First-principles data

With PBEsol, we obtain for orthorhombic indium(III) tungstate a net moment of 0.00 μB/atom.

With r2SCAN, we obtain for Sc3PdCu8 (P3m1) a mean energy of a set of vacancies of 1.17 eV.

Calculations on HfTaRu2 (Fm-3m) with r2SCAN (remark: the magnetic order is undecided) yield a net moment of 0.08 μB/atom.

With RPBE, we obtain for the CsHgBi (11-22) surface (P6_3/mmc) (remark: perhaps lowered by a distortion) a surface energy of 0.13 J/m2.

With r2SCAN+U, we obtain for Mn5Si3O12 (I4_1/a) a calculated band gap of 1.29 eV.

Calculations on Ti4Rh3 (R-3) with r2SCAN yield a net moment of 0.00 μB/atom.

With r2SCAN+rVV10, we obtain for Zn2SnGeN4 (Pc) an energy of formation of -0.26 eV/atom.

Calculations on the (110) surface of HgCd2 (I4/mmm) with r2SCAN+rVV10 yield a surface energy of 0.52 J/m2.

Calculations on NaSmCoWO6 (P2_1) with r2SCAN+U (remark: 4f moments left out) yield a net moment of 0.00 μB/atom.

With r2SCAN, we obtain for Sn2SiO6 (C2/c) a volume of 17.2 Å³/atom.

Calculations on Hf7SiO16 (P1) with the study of doping limits (r2SCAN, against HSE06's band edges) yield a n-type doping limit below the conduction-band bottom of 1.36 eV.

With HSE06, we obtain for Cd31CrO16Te16 (C2) a calculated band gap of 0.00 eV.

With HSE06, we obtain for Ca2NdNbO6 (Pc) (remark: 4f levels left out) a calculated least direct gap of 5.38 eV and a calculated band gap with spin-orbit coupling of 5.25 eV.

With r2SCAN, we obtain for the Ni9O10 (10-3) surface (P-1) an ionization energy of 5.01 eV.

Calculations on the (021) surface of Hf2ZrO (Cc) with r2SCAN (remark: on the Hf2ZrO side of (021), with the saddle 3.45 eV below the gas) yield a barrier to splitting gaseous N2 in r2SCAN of 0.00 eV.

Calculations on BaPt2Al (P6_3/mmc) with r2SCAN yield an energy of formation of -0.95 eV/atom.

With r2SCANh, we obtain for TbBiV2O8 (I-4m2) a density of 6.01 g/cm³ and an energy above competing phases of 4 meV/atom.

Calculations on Ta3Al (Pm-3n) (no spin) with r2SCAN yield a density of 13.61 g/cm³, a cohesive energy of 7.02 eV/atom and a states at Fermi level of 1.346 per eV per atom.

With r2SCAN+rVV10, we obtain for Bi2FeO6 (P321) a volume of 12.8 Å³/atom.

With r2SCAN, we obtain for the Zr2V3Si4 (130) surface (Pnma) a surface energy of 2.45 J/m2.

Calculations on a H interstitial in HfPtZn2 (Cmcm) with r2SCAN yield a binding energy of one added H atom of -0.20 eV, a volume that one added H atom takes up of 2.6 Å³ and a change of the cell's net moment with one H atom added of 0.00 μB.

With HSE06, we obtain for Ba3Zr2O7 (I4/mmm) a calculated least direct gap of 4.86 eV.

With HSE06, we obtain for Mg2GaSbN4 (Pmn2_1) a complexity factor of the holes in HSE06 of 2.9, a hole mass in HSE06, in the lightest direction of 0.84 mₑ, a hole mass in HSE06, in the heaviest direction of 6.06 mₑ, a least vertical distance from the holes' band to the next, near its edge, in HSE06 of 0.01 eV, an assured complexity factor of the holes in HSE06 of 2.7 and an assured density-of-states mass of the holes in HSE06 of 2.94 mₑ.

With r2SCAN+rVV10, we obtain for cadmium(II) telluride a volume of 34.6 Å³/atom. Experimentally, CdTe (F-43m) has a volume of 34.01 Å³/atom (diffraction).